At the PET-OMat-S (machine-learned potential) level, Zr4Ti4CuAg3 (Cm) shows a formation energy per atom of -0.08 eV atom⁻¹. According to rev-vdW-DF2, ordered SnS1.5Te0.5 (C2/m, #12) (remark: doubtful: it includes the strain energy of another functional's geometry) has a formation energy per atom of -0.31 eV atom⁻¹. At the LDA level, Zr substituting for Ca (site 1 of 3) in SrCa3Mg4 (P4/mmm) (16.7% Zr) shows a DOS within ~0.4 eV of E_F of 0.911 states/eV per atom. At the r2SCAN+rVV10 level, YMn6Sn6 (P6/mmm, #191) shows a DOS within ~0.4 eV of E_F of 0.647 states/eV per atom, a spin polarization near the Fermi level of -42.63 % and a maximum local spin moment of 3.813 Bohr magnetons. Experimentally, it has an ordered moment of 1.95 μB (single crystal, for Mn, 1.5 K, single-crystal neutron diffraction). According to r2SCAN, iron incorporated on the ruthenium sublattice in Ca6RuO8 (Fm-3m, #225) (sublattice concentration 1/4) has an a-axis lattice constant of 9.430 angstrom, an average distance from the impurity site to the 6 nearest atoms of 2.099 angstrom and a volume change per atom of 0.141 %. According to PBEsol, the InP(100) surface (P4_2/mnm, #136) (film thickness 10.8 Å) has a valence band maximum below the vacuum level of 5.27 eV. When InP (F-43m) is measured, the ionisation energy is 5.65 eV ((100) face, cleaned and annealed surface, UV photoemission). At the PET-OMat-S (machine-learned potential) level, CsRbTlBi (Imm2, #44) shows a volume per atom of 47.2 Å³/atom. According to PBEsol, MnWIr6 (P-6m2, #187) (remark: not the ground state) has a formation energy per atom of -0.25 eV atom⁻¹.